DFT results

PBEsol+SOC predicts that AuInTe2 [I-42d] has a theoretical bandgap energy of 0.00 eV.

r2SCAN+D3(BJ) predicts that Sn₂TiSe₄Te₂ [C2/m, #12] (6 GPa) has a theoretical bandgap energy of 0.00 eV.

r²SCAN gives LaSc₂AlN₄ [R3m, #160] (remark: doubtful: the gap is so narrow that the bands may be crossed or inverted) a theoretical bandgap energy of 0.14 eV.

LDA (VWN) predicts that GeSeS [P2/m, #10] (using the SiSeS cell parameters) has a theoretical bandgap energy of 0.00 eV.

PBEsol+D3(BJ) gives In6TeS5 [Cm] a theoretical bandgap energy of 0.64 eV.

DD-r2SCANH predicts that MgO2 [Pa-3] (+3% uniaxial strain along [001], other dimensions held) has a theoretical bandgap energy of 8.78 eV. As measured, MgO2 (Pa-3) has an optical gap of 4.41 eV (nanostructure, UV-Vis absorption).

LDA+SOC gives KLuPo₂ [P6₃/mmc, #194] a theoretical bandgap energy of 0.23 eV.

HSE predicts that HfV₂InC [P4/mmm, #123] has a theoretical bandgap energy of 0.00 eV.

B1WC gives Y₂ZnGeN₄ [I-4, #82] (using the Sc₂ZnGeN₄ cell parameters) a theoretical bandgap energy of 3.64 eV.

GW (G0W0@r2SCAN) predicts that RhBiSe [P2₁3, #198] (using the RhSbSe cell parameters) has a theoretical bandgap energy of 0.96 eV.

HSE03 gives ZnGa₂GeN₄ [I-42m, #121] ((001) plane strained biaxially by +4.5%) a theoretical bandgap energy of 2.32 eV. Measurements on unstrained ZnGa2GeN4 (alloy, P63mc) find a band gap of 3.02 eV.

HSE predicts that CaLa₂Ga₃ [P4/mmm, #123] (+2.4% strain applied along the [001] axis) has a theoretical bandgap energy of 0.00 eV.

PBEsol+DMFT gives VSSe [P6₃mc, #186] a theoretical bandgap energy of 0.00 eV.

TASK gives MgZnSSe [R3m, #160] ((10-10) plane strained biaxially by +1.5%) a theoretical bandgap energy of 3.12 eV.

HISS+SOC gives Cd₄SSe₂Te [R3m, #160] a theoretical bandgap energy of 0.85 eV.

HSE predicts that Ba₂LaTaO₆ [C2/m, #12] has a theoretical bandgap energy of 5.10 eV.